## monoclinic Sn2GeSi (space group No. 6), -3% uniaxial strain along [001]
r²SCAN results
volume: 27.4 Å³/atom

## FeTeSe (space group Pmn21), +1.5% uniaxial strain along [010], other dimensions held
B3LYP results
calculated smallest direct gap: 1.849 eV

## rhombohedral CuNbO3 (space group No. 167)
GGA-PBE results
highest zone-centre vibration of the computed cell: 756.2 cm⁻¹

## cubic gadolinium(III) nitride (space group No. 225), +1% biaxial strain in the (110) plane
GGA-PBE results
remark: without LO-TO splitting
highest zone-center phonon frequency: 130 cm-1

## rhombohedral NbBGe2 (space group No. 160)
GGA-PBEsol results
formation energy: 0.10 eV/atom

## tetragonal CsPbBr2I (space group No. 123)
DFT-LDA results
calculated band gap: 1.22 eV

## monoclinic Hf3WTi2N6 (space group No. 12)
LAK results
density of states within about 0.4 eV of the Fermi level: 0.407 states/eV per atom

## aluminum chloride oxide, isolated sheet, on the lattice of FeOCl
WC results
calculated smallest direct gap: 5.727 eV

## orthorhombic TiMoN2 (space group No. 25)
BLYP results
calculated band gap: 0.00 eV

## monoclinic carborundum (space group No. 8)
GGA-PBE results
volume: 10.8 Å³/atom
observed: SiC (R3m): volume = 10.33 Å³/atom (diffraction)

## trigonal Al3As2P (space group No. 156)
DFT-LDA results
remark: without LO-TO splitting
highest zone-center phonon frequency: 433 cm-1

## monoclinic Li3CuB4C4 (space group No. 10)
PBE+D3(BJ) results
calculated smallest direct gap: 0.440 eV

## tetragonal NbMoRu6 (space group No. 123), +2% biaxial strain in the (001) plane
r²SCAN results
calculated band gap: 0.00 eV

## TiTaSi2 (space group P-6m2)
r²SCAN results
volume: 15.4 Å³/atom

## trigonal BiAsPI (space group No. 156), at 0.5 GPa
GGA-PBEsol results
volume: 25.9 Å³/atom

## Ta2O5 (space group Cmmm)
GGA-PBE results
volume: 13.8 Å³/atom
observed: Ta2O5 (Pmmm): volume = 12.73 Å³/atom (diffraction)

## SnSi5C6 (space group P31m)
PBE+D3(BJ) results
mean electron effective mass: 0.38 m_e

## BN (space group Fmm2), +1.2% biaxial strain in the (010) plane
DFT-LDA results
lowest optical phonon at the zone centre (negative if imaginary): 737.4 cm⁻¹

## ZrSnSe4 (space group P-3m1), +2.4% biaxial strain in the (0001) plane
MACE-MPA-0+D3(BJ) (machine-learned potential) results
energy relative to the unstrained cell: 10.42 meV/atom
mean in-plane stress, positive in tension: 2.635 GPa

## tetragonal K2TaBiO6 (space group No. 123)
DFT-LDA results
remark: doubtful
density of states within about 0.2 eV of the Fermi level: 0.215 states/eV per atom

## rhombohedral AsSbSe2Te (space group No. 160)
r2SCAN+rVV10 results
remark: doubtful
calculated band gap: 0.37 eV

## β-Fe2PO5 (space group No. 141), -0.8% uniaxial strain along [001]
GGA-PBEsol results
density of states within about 0.4 eV of the Fermi level: 0.536 states/eV per atom
largest spin moment on one atom: 3.537 μB
energy relative to the unstrained cell: 0.361 meV/atom
uniaxial stress, positive in tension: -1.077 GPa
observed: unstrained Fe2PO5 (Pnma): ordered moment = 4.22 μB (for Fe, the larger of two iron sites, at 12.1 K)

## wurtzite cadmium(II) selenide (space group No. 186), +3% uniaxial strain along [0001], other dimensions held
bond-order (force field) results
remark: without LO-TO splitting
highest zone-center phonon frequency: 219 cm-1

## HfSnS4 (space group P3m1), +1.5% shear strain between [1-100] and [11-20]
GW (G0W0@PBE) results
calculated smallest direct gap: 2.595 eV